Computed values

When NiSe2 (space group Pa-3) is calculated with r2SCAN+rVV10, the calculated energy band gap is 0.00 eV.
When perovskite AlTi3C is calculated with DFT-PBEsol, the electronic density of states near the Fermi level (within about 0.2 eV) is 0.578 states/eV per atom, the free-carrier plasma energy averaged over all directions is 3.107 eV and the direction-averaged ρλ is 15.98 10⁻¹⁶ Ω m².
We ran DFT-PBEsol on cubic BAs (space group F-43m) (+3% biaxial strain in the (001) plane, other dimensions held) and found that its calculated energy band gap is 0.72 eV. When unstrained BAs (zincblende, F-43m) is measured, the band gap is 1.82 eV.
When TiMoN2 (titanium molybdenum nitride) (space group Imm2, No. 44) (-0.8% biaxial strain parallel to (001)) is calculated with DFT-r2SCAN, the energy relative to the unstrained structure is 3.470 meV per atom and the average in-plane stress (σxx + σyy)/2 (tensile > 0) is -6.817 GPa.
When cubic Laves phase LaAl2 (space group Fd-3m) is calculated with LAK, the cell volume per atom is 23.0 Å3/atom.
When SnGeSi4 (space group I-4m2, No. 119) (+1.5% biaxial strain parallel to (001)) is calculated with DFT-PBEsol, the lowest zone-center optical phonon frequency (negative if imaginary) is 78.05 cm^-1, the average κL at 300 K is 29.88 W/mK, the κL (⊥ c, 300 K) is 36.65 W/mK and the mean phonon thermal conductivity κph at 300 K, excluding phonon-isotope scattering is 33.53 W/mK.
When RhAl (space group P63/mmc) is calculated with DFT-r2SCAN, the formation energy from the elements is -0.78 eV per atom. As measured, RhAl (Pm-3m) has a formation enthalpy of -212.7 kJ/mol (powder, direct synthesis calorimetry).
When zinc-blende BP (space group F-43m) (+1.6% uniaxial strain along [001]) is calculated with PBE0@PBE, the calculated energy band gap is 2.45 eV. As measured, unstrained BP (F-43m) has a band gap of 2.0 eV (298 K).
We ran DFT-PBEsol on δ′-niobium nitride and found that its unit-cell edge length a is 2.958 angstrom, its c-axis lattice parameter is 5.504 angstrom, its ρ is 8.515 g/cm3 and its average nearest-neighbor distance ⟨dNN⟩ is 2.193 angstrom. Measurements on NbN (P63/mmc) find a = 2.967, c = 5.538 Å (B8_1). Measurements on NbN (NaCl type, Fm-3m) find a density of 8.4 g/cm³.
When Ga2NP (space group P-4m2, No. 115) is calculated with DFT-PBEsol, the cell volume per atom is 15.4 Å3/atom.
When AlB2-type niobium diboride (space group P6/mmm, No. 191) (uniaxial strain ε = -1% along [11-20]) is calculated with PET-MAD-S 1.6 (machine-learned potential), the cell volume per atom is 9.3 Å3/atom.
When AlB2-type scandium diboride (space group P6/mmm, No. 191) (external pressure of 3 GPa) is calculated with DFT-PBEsol, the change in cell volume is -1.452 %.
When NaNCO (space group R3m, No. 160) (external pressure of 4 GPa) is calculated with DFT-PBEsol, the cell volume per atom is 12.6 Å3/atom. When NaNCO (R3m) at ambient pressure is measured, the volume is 13.93 Å³/atom (diffraction).
We ran DFT-PBEsol on Ta2WCN2 (space group P3m1) and found that its basal-plane resistivity scaling figure of merit (ρ0λ) is 52.37 10⁻¹⁶ Ω m², its ρλ figure of merit for c-axis transport is 118.7 10⁻¹⁶ Ω m², its Poisson's ratio (Voigt–Reuss–Hill average) is 0.219, its longitudinal wave velocity of the polycrystalline aggregate is 6.825 km/s, its transverse wave speed cT in a polycrystalline solid is 4.093 km/s and its Debye temperature ΘD from the average sound velocity is 614.7 K.
When rock-salt potassium iodide is calculated with DFT-HSE06, the calculated energy band gap is 4.74 eV. In experiments on it, the band gap is 6.3 eV (rocksalt, 80 K, direct, Γ15(3/2)-Γ1 interband threshold, optical absorption).
When 3R-silver indium oxide (external pressure of 16 GPa) is calculated with SCAN, the calculated energy band gap is 0.84 eV. As measured, AgInO2 (R-3m) at ambient pressure has a band gap of 2.0 eV.
We ran DFT-PBEsol on hexagonal diamond Si (space group P63/mmc) (+3% biaxial strain in the (10-10) plane) and found that its GH is 57.76 GPa, its Young's modulus E in the Hill approximation is 138.1 GPa, its energy relative to the unstrained structure is 22.82 meV per atom, its average in-plane stress (σxx + σyy)/2 (tensile > 0) is 5.812 GPa, its Poisson's ratio (Voigt–Reuss–Hill average) is 0.195 and its longitudinal wave velocity of the polycrystalline aggregate is 8.273 km/s. Measurements on Si (phase not stated) find a Young's modulus of 164 GPa (polycrystal, indentation modulus, as-grown fluidized-bed granules, nanoindentation). Measurements on unstrained Si (Fd-3m) find a shear modulus of 65 GPa (single crystal, approximate), a Poisson's ratio of 0.28 (298 K) and a longitudinal speed of sound of 8.929 km/s (298 K, quasi-isotropic).
We ran DFT (LDA) on SiSn (space group P63mc) (+2.25% biaxial strain in the (0001) plane) and found that its energy relative to the unstrained structure is 12.47 meV per atom and its average in-plane stress (σxx + σyy)/2 (tensile > 0) is 3.211 GPa.
We ran DFT-PBE on Nb2RuC (niobium ruthenium carbide) (space group P63/mmc, No. 194) (remark: doubtful: it includes the strain energy of another functional's geometry) and found that its formation energy from the elements is -0.38 eV per atom.
When zinc-blende ZnO (+0.75% biaxial strain parallel to (001)) is calculated with RPBE, the energy relative to the unstrained structure is 0.422 meV per atom and the average in-plane stress (σxx + σyy)/2 (tensile > 0) is 0.730 GPa.
We ran DFT-PBEsol on Ag2InSn intermetallic (space group P4/mmm, No. 123) (remark: without LO-TO splitting) and found that its ω_max(Γ) is 139 cm^-1.
We ran PET-OMat-S (machine-learned potential) on MgZn2O3 (magnesium zinc oxide) (space group I-4m2, No. 119) and found that its average κL at 300 K is 31.06 W/mK, its κL (⊥ c, 300 K) is 34.14 W/mK and its mean phonon thermal conductivity κph at 300 K, excluding phonon-isotope scattering is 33.29 W/mK.
When C15 Al2Sc is calculated with MS2, the electronic density of states near the Fermi level (within about 0.2 eV) is 0.552 states/eV per atom.
We ran DFT-r2SCAN on RhPtNiAl3 intermetallic (space group P4mm, No. 99) and found that its formation energy from the elements is -0.93 eV per atom.